Computed values

At the DFT (LDA) level, a neutral Cd antisite on the Zn site in magnesium cadmium zinc sulfide (MgCd2ZnS4) in P3m1, No. 156 (under +0.5% of biaxial strain in the (0001) plane, 32-atom cell, from the pure elements) (remark: doubtful: it includes the strain energy of another functional's geometry) shows a ΔEf of 0.2 eV.

At the DFT (LDA) level, the (110) surface plane of Heusler SnMnNi2 in Fm-3m, No. 225 (8.6 Å film) (remark: doubtful: it includes the strain energy of another functional's geometry) shows a surface energy σ of 1.9 J/m².

At the DFT-PBE level, the (11-20) surface of HgCd2S2Se in P3m1 (4.3 Å film) shows a surface energy σ of 0.2 J/m².

According to rSCAN, F substituting for O (1-fold site) in lead titanium tin oxide (PbTi2SnO6) in P4mm, No. 99 (16.7% F) has a net spin magnetisation per cell of 1 μ_B and a maximum local spin moment of 0.768 μ_B.

According to optB88-vdW, a freestanding sheet of Nb2CS2 in R-3m, No. 166 (3 layers) has a work function φ of 5.7 eV.

At the PW91 level, the (11-20) surface plane of GeSi5 in P3m1, No. 156 (7.8 Å film, hydrogen-capped) shows an ionization potential of 4.8 eV.

At the optB86b-vdW level, sodium silver niobium telluride (NaAg2NbTe4) in Fmm2, No. 42 (remark: doubtful: the gap is so narrow that the bands may be crossed or inverted) shows a calculated Eg of 0.1 eV.

According to r2SCAN+SOC, titanium tantalum carbide (TiTaC2) in R-3m, No. 166 (remark: doubtful: it includes the strain energy of another functional's geometry) has a heat of formation of -0.9 eV atom⁻¹.

According to DFT-r2SCAN, magnesium cadmium fluoride (Mg3CdF8) in P2/m, No. 10 has a unit cell dimension a of 4.710 Å, a b of 3.122 Å, a c lattice constant of 9.656 Å, a mass density of 3.945 g/cm3, an avg. NN distance rNN of 1.993 Å and a mean Cd–neighbor distance (6 nearest neighbors) of 2.217 Å.

According to DFT-PBE, a neutral vacancy on the N sublattice in zirconium nitride (ZrN) in Cmcm, No. 63 (under +2.25% of biaxial strain in the (10-10) plane, 32-atom cell, Zr-rich) has a ΔEf of -0.2 eV.

According to RPBE, a neutral interstitial O atom in WNb2CN2 in P3m1, No. 156 (24-atom cell) has an average DOS within approximately ±0.4 eV of the Fermi level of 0.191 states/eV per atom.

According to vdW-DF-cx, the (111) surface plane of L12 FeNi3 (6.1 Å film) has a work function φ of 4.8 eV.

At the DFT-PBE level, lithium sodium silver oxide (LiNaAg2O2) in C2/c, No. 15 shows an average volume per atom of 15 Å³ per atom.

At the DFT-PBEsol level, the (110) surface of Ba2YNbO6 in Fm-3m (8.9 Å film) shows a CBM depth below vacuum of 3.0 eV.

According to DFT (LDA), HgZnSeTe in R3m (remark: doubtful) has an average DOS within approximately ±0.4 eV of the Fermi level of 0.055 states/eV per atom.

At the vdW-DF2 level, La2Cl3I3 in Amm2 shows a calculated widest gap in the density of states around EF of 1.783 eV and a calculated energy separation between the highest filled and lowest empty states of 1.783 eV.

At the DFT-PBEsol level, shandite-type Pb2Ni3Se2 (remark: doubtful) shows an average DOS within approximately ±0.4 eV of the Fermi level of 0.499 states/eV per atom.

At the HSE06@PBE level, the (100) surface plane of tetragonal WMgSr2O6 (8.2 Å film) shows a calculated minimum vertical band gap of 3.722 eV. As measured, bulk WMgSr2O6 (I4/m) has an optical gap of 3.6 eV (at room temperature, from the onset of optical absorption).

According to DFT-PBEsol, the (11-20) surface plane of NbZrCN in R3m, No. 160 (4.8 Å film) has a work function φ of 3.6 eV.

At the DFT-PBE level, Sc substituting for Hf in lithium hafnium tungsten oxide (Li2HfWO6) in R3, No. 146 (1 in 4) shows a maximum local spin moment of 0.113 μ_B.

At the DFT-PBEsol level, the (010) surface plane of Sb2Te3 in Immm, No. 71 (6.3 Å film) shows an avg. NN distance rNN of 2.846 Å, a film thickness (nucleus to nucleus) of 3.586 Å and a minimum distance between any two atoms of 2.746 Å.

According to DFT-PBE, a neutral S antisite on the W site in a sheet of tungsten sulfide (WS2) (36-atom cell) has an ionization potential of 5.3 eV.

At the DFT-PBEsol level, Sn2GeW3O15 in Cm (remark: doubtful) shows a direction-averaged hole mass mh (harmonic mean) of 4.481 m0.

At the DFT (LDA) level, P substituting for S in Hg4STe3 in I-42m (1 in 4) shows a calculated energy separation between the highest filled and lowest empty states of 0.000 eV.